Computed values

IrCo₆Ni₅ (Cmmm); HISS; calculated band gap: 0.00 eV
β-acetonitrile (C2H3N) (Cmc21), at 2 GPa; HSE06+D3; calculated band gap: 7.74 eV
Ba2SrY3Ag3Sn3 (Imm2), -2% biaxial strain in the (100) plane; HSE06 hybrid DFT; calculated band gap: 0.00 eV
Ba2IrPtIn4 (Amm2), +1% uniaxial strain along [010]; optPBE-vdW; calculated band gap: 0.00 eV
TiW (P4/mmm); r2SCAN+rVV10; calculated band gap: 0.00 eV
VCo (Pm-3m), +1.5% uniaxial strain along [111]; v2-sregTM; calculated band gap: 0.00 eV
Sc₄Ag₂PdAl (R-3m); AM05; calculated band gap: 0.00 eV
tantalum diselenide (TaSe₂) (P4₂/mnm); TASK; calculated band gap: 0.00 eV [measured: TaSe2 (phase not stated): band gap = 0 eV (a metal, no gap)]
ZrNb3CrN5 (Imm2); DFT (PBEsol); calculated band gap: 0.00 eV
Ba₂SrInO (P4/mmm); HSE06 hybrid DFT; calculated band gap: 0.00 eV
Mg2Pb3SSe4 (R3m); HSE06 hybrid DFT; calculated band gap: 1.25 eV
TiRh₇ (Fm-3m); AM05; calculated band gap: 0.00 eV
Sc₄P₂SbAsO₁₆ (Immm), -1.2% uniaxial strain along [010]; mBJ; calculated band gap: 2.63 eV
fcc platinum; DFT (PBEsol); calculated band gap: 0.00 eV [measured: band gap = 0 eV (a metal, no gap)]
V₂TiReS₈ (Pmm2); PBEsol+DMFT; calculated band gap: 0.00 eV
manganese diboride (MnB₂) (P6/mmm), +2.4% uniaxial strain along [0001], other dimensions held; DFT-LDA; calculated band gap: 0.00 eV [measured: unstrained MnB2 (P6/mmm): band gap = 0 eV (a metal, no gap)]
Ni₅PdAl₂ (I4/mmm); HSE06 hybrid DFT; calculated band gap: 0.00 eV
Y₂NbVO₈ (I-4m2), +1% biaxial strain in the (110) plane, other dimensions held; HSE06 hybrid DFT; calculated band gap: 4.99 eV
Sn5Pb4Si3 (P3m1), at 1 GPa; HSE06 hybrid DFT; calculated band gap: 0.00 eV
PbSnS₂ (P-1); TPSS; calculated band gap: 0.71 eV [measured: PbSnS2 (Pnma): optical gap = 1.05 eV]
Ag₂CdSiTe₄ (Ama2); HSE06 hybrid DFT; calculated band gap: 0.00 eV
Sr₄MgTe₅ (I4/mmm); DD-r2SCANH; calculated band gap: 2.65 eV
Cu7Si2 (P-3m1), at 12 GPa; MS2; calculated band gap: 0.00 eV
ScTiIr₂ (P4/mmm), on the lattice of ScTiNi2; r2SCAN-L; calculated band gap: 0.00 eV
carbon diselenide (CSe₂) (P4₂/mnm), at 3 GPa; HSE06 hybrid DFT; calculated band gap: 1.96 eV
GaAl₂Sb₃ (P3m1); GW (G₀W₀@PBE); calculated band gap: 1.05 eV
RbYbSe2 (R-3m), +1% biaxial strain in the (0001) plane; OFR2 (remark: 4f levels left out); calculated band gap: 2.14 eV
Ag₃Ga₂AlSeS₅ (P1); HSE06 hybrid DFT; calculated band gap: 2.41 eV
MgInGaTe₄ (I-4); DFT (PBEsol); calculated band gap: 1.19 eV
RhNi₇ (Fm-3m), -2.4% biaxial strain in the (001) plane; r2SCAN meta-GGA; calculated band gap: 0.00 eV
vacancy-ordered double perovskite Rb2TeCl6 (Fm-3m); GW (G₀W₀@PBEsol); calculated band gap: 4.07 eV [measured: optical gap = 2.38 eV (300 K, diffuse reflectance)]
Zr₂Ti₂Si₃GeTe₄ (C2); rev-vdW-DF2; calculated band gap: 0.00 eV